tetragonal GaScIn2N4 (space group No. 139), at p = 8 GPa | HSE | theoretical direct gap Eg,dir: 2.965 eV
monoclinic Ba2Sb2O5 (space group No. 14) | GGA-PBEsol | conduction-band effective mass: 0.53 m_0
Cd3PClI2 (space group Pm) | GGA-PBEsol | theoretical direct gap Eg,dir: 1.152 eV
tetragonal BaSe3 (barium triselenide) (space group No. 127) | r2SCAN+D3(BJ)-ATM+SOC (remark: doubtful: it includes the strain energy of another functional's geometry) | total-energy difference E − E_P-421m: 89.83 meV per atom
SrHgAsI (space group R-3m) | optB88-vdW | cell volume per atom: 34 A^3/atom
rhombohedral Ca2Rh3Cd (space group No. 166), at the lattice parameters of Ca2Rh3Zn | HSE (remark: without LO-TO splitting) | ω_max(Γ): 309 1/cm
orthorhombic InBiS3 (space group No. 36) | r2SCAN+D3(BJ) | lowest zone-centre optic mode frequency (negative when imaginary): 19.68 1/cm
trigonal NbRuMo4 (space group No. 156) | optB86b-vdW | cell volume per atom: 16 A^3/atom
rhombohedral RbN3 (rubidium azide) (space group No. 166) | PET-OMAD-S (machine-learned potential) | single-crystal elastic constant C44: 2.07 GPa | Hill-averaged Poisson ratio: 0.374 | longitudinal sound speed in the polycrystalline material: 3.067 km s⁻¹ | transverse acoustic velocity vT in polycrystalline form: 1.376 km s⁻¹ | Debye temperature derived from elastic moduli: 162.2 K
RbSrMg4 (space group F-43m) | r²SCAN | polycrystalline shear modulus in the Voigt-Reuss-Hill approximation: 12.37 GPa | Hill-averaged Young's modulus: 31.06 GPa | single-crystal elastic constant C11: 35.63 GPa | single-crystal elastic constant C12: 14.01 GPa | single-crystal elastic constant C44: 13.52 GPa | Hill-averaged Poisson ratio: 0.256
rhombohedral Lu2O3 (lutetium oxide) (space group No. 148) | GGA-PBEsol | cell volume per atom: 14 A^3/atom [observed: Lu2O3 (I213): volume = 14.02 Å³/atom (diffraction)]
orthorhombic Cu3Pt (space group No. 25) | HSE | DOS within ~0.2 eV of EF: 0.233 states/eV per atom | Fermi-surface average of vF: 8.459 10⁵ m/s